Task: estimate the DFT-PBEsol result for vanadium(IV) oxide (No. 62).
Answer: maximum atom-resolved spin moment 1.028 Bohr magnetons

Q: What does DFT-PBE give for Ti3Zn5 (P4/mmm) (remark: doubtful)?
A: The maximum atom-resolved spin moment is 0.140 Bohr magnetons.

Q: What does PBE+U give for CuV2N2O10 (No. 14)?
A: The maximum atom-resolved spin moment is 0.990 Bohr magnetons.

Task: estimate the PBE+U result for Ba3NiIrO6 (R-3c).
Answer: maximum atom-resolved spin moment 1.760 Bohr magnetons

Q: What does DFT-PBE give for Hf4NiP (No. 124)?
A: The maximum atom-resolved spin moment is 0.000 Bohr magnetons.

Q: What does WC give for EuAl2Si2 (No. 164) (uniaxial strain ε = +1% along [0001])?
A: The maximum atom-resolved spin moment is 6.678 Bohr magnetons.

Q: What does PBE+U give for GdPdSn (No. 62)?
A: The maximum atom-resolved spin moment is 6.930 Bohr magnetons.

Task: estimate the PBE+U result for Rb2GdAgCl6 (No. 225).
Answer: maximum atom-resolved spin moment 6.850 Bohr magnetons

Q: What does DFT-r2SCAN give for Rb6NiGe2O8 (No. 2)?
A: The maximum atom-resolved spin moment is 0.000 Bohr magnetons.

Q: What does DFT-r2SCAN give for Sc3SiVO9 (P63)?
A: The maximum atom-resolved spin moment is 0.000 Bohr magnetons.

Task: estimate the DFT-r2SCAN result for MnZrO3 (R3c) (-3% biaxial strain in the (0001) plane, other dimensions held).
Answer: maximum atom-resolved spin moment 4.407 Bohr magnetons

Q: What does DFT-r2SCAN give for Co4Ta2O9 (No. 165)?
A: The maximum atom-resolved spin moment is 2.690 Bohr magnetons.
Measurements on it find an ordered moment of 2.74 μB (single crystal, for Co, single-crystal neutron diffraction at 15 K).

Task: estimate the DFT-r2SCAN result for CaCd2V2O7 (Cmc21).
Answer: maximum atom-resolved spin moment 0.980 Bohr magnetons

Task: estimate the DFT-PBE result for elemental iron (No. 225) (remark: doubtful).
Answer: maximum atom-resolved spin moment 1.048 Bohr magnetons
In experiments on Fe (γ (fcc), Fm-3m), the ordered moment is 0.7 μB (for Fe, approximate, metastable γ-Fe at low temperature).

Task: estimate the PBE+U result for NiSO3F (No. 14).
Answer: maximum atom-resolved spin moment 1.800 Bohr magnetons

Task: estimate the PBE+U result for KYVO4 (No. 57).
Answer: maximum atom-resolved spin moment 1.000 Bohr magnetons